Computed values

formula  symmetry  case  method  remark  result  expt.
Ga2Te5  I4/m  -  DFT-HSE06  -  calculated minimum direct band gap 1.704 eV  Ga2Te5 (I4/m): smallest direct gap 1.36 eV (film, optical absorption corrected for scattering)
ordered InP₀.₅As₀.₅  P3m1  -  DFT-PBEsol  -  mean atomic volume 27 Å3/atom  -
Ag₂K₂CsH₅  C2/m  in the CsK₂Na₂H₅ lattice  DFT-PBEsol  -  calculated minimum direct band gap 1.611 eV  -
WNb₂TaO₆  R3  -  DFT-HSE06  -  mean atomic volume 11 Å3/atom  -
CoGaLa₂O₆  R3̄  -  DFT-HSE06  -  ΔH_f -2.6 eV atom⁻¹  -
alpha-SeO₂  -  (001)-plane biaxial strain: -3%  HSE06+D3(BJ)  without LO-TO splitting  highest Γ-point phonon frequency 975 1/cm  -
Ba2Al2O5  I-42m  -  PBEsol+D3  -  mean atomic volume 14 Å3/atom  -
B₂PAs  I4̄2d  -3% [110] uniaxial strain  rev-vdW-DF2  -  calculated VBM–CBM gap 1.0 eV  -
Mg₂Sr₂SiGe  P4mm  -1.5% [110] uniaxial strain  optB88-vdW  -  mean atomic volume 26 Å3/atom  -
Hf3ZrZn2In2  I4mm  -  HISS  -  calculated VBM–CBM gap 0.0 eV  -
YIn₂Si₂  I4/mmm  -  DFT-PBEsol  -  softest optical mode frequency at q = 0 (negative if unstable) -28.98 1/cm  -
RuRh3Au4  C222  -  PET-OMat-S (machine-learned potential)  -  incompressibility 174 GPa  -
ScYSe₂O₆F₂  Pm  -  DFT-PBEsol  without LO-TO splitting  highest Γ-point phonon frequency 852 1/cm  -
AsP  P3̄m1  -  r²SCAN+D3(BJ)  -  mean atomic volume 23 Å3/atom  -
Hf₂Si  I4/mcm  (001)-plane biaxial strain: +2.4%  DFT-PBEsol  -  mean atomic volume 19 Å3/atom  -
Mo₃Nb₂Ta  P4/mmm  -  PET-MAD-S 1.6 (machine-learned potential)  -  VRH shear modulus G 67.63 GPa; isotropic Young's modulus in the Voigt–Reuss–Hill (VRH) scheme 178.0 GPa; elastic tensor component C11 284.2 GPa; elastic tensor component C12 98.92 GPa; elastic tensor component C13 99.76 GPa; elastic tensor component C33 282.2 GPa  -